{"compound": "tetragonal V2MoRu", "space_group": "P4/mmm", "method": "r2SCAN+SOC", "heat of formation [eV/atom]": -0.3}
{"compound": "monoclinic nickel gallium sulfide", "space_group": "C2/m", "method": "r2SCANh", "calculated bandgap [eV]": 1.8, "expt.": "NiGa2S4 (trigonal layered, P-3m1): optical gap 1.5 eV (single crystal, reflectance with Kramers-Kronig analysis)"}